MACE-MPA-0 (machine-learned potential) gives K2SbNbO6 (Fm-3m) (remark: without LO-TO splitting) a maximum zone-center phonon frequency (no LO-TO splitting) of 800 cm^-1.

DFT-r2SCAN gives ordered InP0.4Sb0.6 (Imm2) (under uniaxial strain of -1% in the [010] direction) a longest P bond length in the first coordination shell of 2.624 Å and a mean ε_trans of 0.265 %.

DFT-PBE gives ordered In0.5Al0.5P (P3m1) (using the InGaP2 cell parameters) (remark: doubtful) an average electron effective mass of 0.12 m_0.

DFT-PBEsol gives 6H-Ba4Ta2O9 (P6_3/m) (biaxially strained by -2.4% in the (0001) plane) (remark: without LO-TO splitting) a maximum zone-center phonon frequency (no LO-TO splitting) of 808 cm^-1.

DFT-r2SCAN gives Mg3CdN2I2 (Cmm2) (under uniaxial strain of +2.4% in the [010] direction) a theoretical band gap E_g of 1.25 eV.

HSE06@PBE predicts that Y2TaNbO8 (C2) has a theoretical band gap E_g of 5.64 eV.

PBEsol+D3(BJ) predicts that Li2P3 (C2/m) (pressurized to 4.5 GPa) has a theoretical smallest valence-to-conduction band gap at the same k-point of 0.717 eV.

DFT (LDA) predicts that SnSi2Ge3 (Imm2) (-3% uniaxial strain along [010]) has a total energy per atom referenced to zero strain of 8.855 meV atom⁻¹ and a longitudinal stress in uniaxial tension (+) or compression (−) of -4.125 GPa.

DFT-PBEsol gives CrTiHfN3 (P3m1) (biaxially strained by -2% in the (0001) plane) a magnetic moment of 0.37 μB/atom.

DFT-PBE predicts that BaCd2P2 (P-3m1) (biaxially strained by -2.4% in the (0001) plane) has a volume of 25.2 Å^3/atom.

PBEsol+D3 gives a sheet of ordered In0.5Ga0.5Te (remark: doubtful) an IP of 5.18 eV.

DFT (LDA) predicts that Tl2Al (I4/mmm) has a volume of 24.2 Å^3/atom.

DFT-HSE06 gives rock-salt BN a theoretical smallest valence-to-conduction band gap at the same k-point of 7.258 eV. When BN (hexagonal (h-BN), P63/mmc) is measured, the smallest direct gap is 6.45 eV (film, doped, 300 K, photocurrent excitation spectroscopy).

revPBE predicts that rock-salt VH (Fm-3m) has a D(E) averaged from about 0.2 eV below to about 0.2 eV above E_F of 0.824 states/eV per atom and an average Fermi velocity of 2.843 10⁵ m/s.

MACE-MPA-0 (machine-learned potential) gives TiMoNb3Ru5 (Pm) a volume of 15.5 Å^3/atom.

DFT-r2SCAN gives TaNbVN3 (P3m1) a D(E) averaged from about 0.4 eV below to about 0.4 eV above E_F of 0.116 states/eV per atom.

DFT-PBEsol gives B2 KI a static k value of 9.3. Measurements on KI (cubic, Fm-3m) find a static permittivity of 4.94 (at 2 MHz).

DFT-HSE06 gives ZrO2 (I41/amd) (on the lattice of NbO2) a theoretical band gap E_g of 4.65 eV. Experimentally, unstrained ZrO2 (phase not stated) has a band gap of 5.8 eV.

DFT-PBEsol predicts that β-tridymite SiO2 (P63/mmc) (-1% uniaxial strain along [1-100]) has a volume of 17.0 Å^3/atom. Experiment gives unstrained SiO2 (P63/mmc) a volume of 15.23 Å³/atom (diffraction).

DFT-PBEsol gives orthorhombic BaTiO3 an orientationally averaged electronic relative permittivity ε_r,∞ of 5.615 and a zero-frequency electronic refractive index (directional average) of 2.369. When BaTiO3 (Amm2) is measured, the refractive index is 2.395 (orthorhombic, at 589 nm, least principal value). When BaTiO3 (P4mm) is measured, the electronic permittivity is 5.8 (from n squared).

PET-OMat-S (machine-learned potential) predicts that ordered Hg0.5Zn0.5Se (P3m1) has a volume of 27.1 Å^3/atom.

WC gives a sheet of CdGeI6 a conduction band minimum below the vacuum level of 5.65 eV.

DFT-PBEsol predicts that ordered Mg0.5Zn0.5O (Cm) (biaxially strained by -1.5% in the (001) plane) has a longest O bond length in the first coordination shell of 1.988 Å and a strain along the (001) plane normal of 1.610 %.

PBE+U predicts that CsMnSnO4 (Pna2_1) has a largest single-site spin moment (m_max) of 3.780 μ_B.